DFT results

LDA predicts that RuTiBa2O6 [Pmm2, #25] has a volume per atom of 12 Å³ per atom. LDA predicts that SiGe [P63/mmc] has a volume per atom of 17 Å³ per atom. PBEsol gives a 2D sheet of SnGeO4 (+1.6% uniaxial strain along the shortest lattice vector, other dimensions fixed) an electron affinity χ of 5.6 eV. r2SCAN+rVV10 predicts that ZrCl4 [P2/c, #13] has a calculated lowest direct band-gap energy E_dir of 3.994 eV. LDA (VWN) predicts that GeSb [P4/mmm, #123] (remark: doubtful: it includes the strain energy of another functional's geometry) has a total energy with respect to the NaCl-type structure of 102.9 meV per atom. PBE gives WCrO4 [Immm] a longest O bond length in the first coordination shell of 2.070 Å. PBE gives CdZnS2 [P-4m2] (remark: without LO-TO splitting) a highest optical phonon frequency at Γ of 293 cm-1. PBEsol predicts that Sn4SSe7 [P3m1, #156] (remark: doubtful: it includes the strain energy of another functional's geometry) has an enthalpy of formation of -0.4 eV/atom. Experiment gives SrSi2 (P4132) a volume of 23.26 Å³/atom (diffraction). PBEsol gives SrSi2 [P6/mmm, #191] a volume per atom of 22 Å³ per atom. PBE+D3(BJ) gives ZnMg3O4 [P-43m, #215] (under biaxial strain of -1% in the (001) plane) a total energy per atom referenced to zero strain of 1.219 meV per atom and a mean in-plane stress σ∥ (positive = tensile) of -1.003 GPa. HSE06@PBE predicts that Mg3HgS2Se2 [P3m1, #156] (-3% (11-20) biaxial strain, out-of-plane dimension fixed) has a calculated lowest direct band-gap energy E_dir of 2.208 eV. LDA predicts that a 2D sheet of ZrHf3Se4Te4 has a calculated band-gap energy of 0.0 eV. PBEsol gives CdZn2O3 [Cm] an enthalpy of formation of -1.3 eV/atom. r²SCAN predicts that SnSi2Ge3 [Cc, #9] has an enthalpy of formation of 0.0 eV/atom. PBE gives a 2D sheet of MoSe2 (biaxial in-plane strain ε = +0.5%) a mean nearest-neighbor separation of 2.544 Å, a thickness between the outermost atoms of 3.327 Å, a d_min(Se–first shell) of 2.544 Å and a longest Se bond length in the first coordination shell of 2.544 Å. HSE06@PBE predicts that AlBNP [P-6m2] (-0.75% biaxial strain in the (0001) plane) has a calculated lowest direct band-gap energy E_dir of 1.479 eV.